DFT results

Formula  Space group  Case  Method  Remark  Result  observed
Si(100)-(2×1), with one H on each dimer atom  -  band of the Si-C stretch of CH2 bonded to C and Si (mixed with the skeletal bend at Si bonded to C, two Cl and Si; one mode per cell) at the reacting site after the step Si-H* + Si(nPr)Cl3 → Si-Si(nPr)Cl2* + HCl, 1.2 nm² cell  PBEsol  the product may have lower forms  ω<sub>harm</sub> 718 cm-1  -
Si–N bond-breaking reaction between NH<sub>2</sub>O⁻ and a cluster mimicking silicon nitride (Si(NH<sub>2</sub>)<sub>2</sub>F-NHSiH<sub>3</sub>) under aqueous conditions  -  extra explicit waters: 3, etchant: 1 M, mechanism: associative  LC-ωPBE-D3(BJ)/SMD//B3LYP-D4  this method missed its lab check; in ωB97M-V/SMD it lies below a neighboring minimum, so is no barrier from that side; the vibrations don't confirm a saddle  free energy of TS5 (Si-N bond breaking) at 25 °C with respect to the separated reactants 34.5 kJ mol⁻¹  -
molybdenum  Im-3m  boron interstitial at a screw dislocation with Burgers vector b = 1/2⟨111⟩, slip vector 1/2⟨111⟩, line sense along ⟨111⟩, one defect per 8.1 Å of dislocation length  PBEsol  -  d<sub>NN</sub>(B) in the bulk 1.98 angstrom; Löwdin atomic charge on B (bulk) -0.86 e  -
SiF<sub>2</sub>(SiH<sub>3</sub>)<sub>2</sub>(aq) + H<sub>3</sub>PO<sub>4</sub>(aq) → SiF<sub>2</sub>(SiH<sub>3</sub>)(OP(O)(OH)<sub>2</sub>)(aq) + SiH<sub>4</sub>(aq)  -  pure water as a continuum only, non-dissociated solutes at 1 mol/L  DLPNO-CCSD(T)/CBS//B3LYP-D4 plus ωB97M-V/SMD solvation  checked against only a few measurements  free energy of reaction ΔG<sub>r</sub> (T = 25 °C) -115.2 kJ mol⁻¹  -
Ge(NMe2)4 adsorbed on bare Cu(111)  -  associative (non-dissociative) adsorption at 1.14 nm⁻²  r²SCAN+rVV10  this method missed its lab check  electronic adsorption energy ΔE<sub>ads</sub>, exothermic negative -1.19 eV  -
Heusler YAu<sub>2</sub>In  Fm-3m  -  RPBE  -  unit cell dimension a 7.080 angstrom  a = 6.905 Å (diffraction)
gas-phase reaction Al(CH2CHCH2)(CH3)2 → Al(CH2CHCH)(CH3) + CH4  -  -  r²SCAN-D4//PBE0-D3(BJ)  the same calculation in ωB97M-V missed its lab check on main-group barriers  activation enthalpy at 298 K (one step) 193.7 kJ mol⁻¹  -
tetragonal (P42/nmc) HfO2 with In on 6.25% of the cation sites and Ta on 6.25% of the cation sites  -  stress-free, one quasi-random Hf28In2Ta2O64 cell  r²SCAN+rVV10  not checked against measurements; the tetragonal cell is distorted, and is tetragonal only on average  ε<sub>∞</sub> (mean) 4.77  -